[r²SCAN+D3(BJ)] LuTiSbO6 in P312: mean atomic volume = 12.0 Å³ per atom
[rVV10] GeSbTe3 in No. 160: lowest zone-centre optic mode frequency (negative when imaginary) = 37.83 cm⁻¹
[TM] rutile HfO2, +2% (001) biaxial strain: calculated direct band gap = 3.860 eV [observed: unstrained HfO2 (monoclinic, P21/c): smallest direct gap = 5.61 eV (powder, 300 K, diffuse reflectance)]
[HSE] Zn5S4Te in P3m1, -3% uniaxial strain along [1-100]: calculated direct band gap = 0.872 eV, energy relative to the unstrained structure = 5.298 meV/atom, uniaxial stress (tension positive) = -2.580 GPa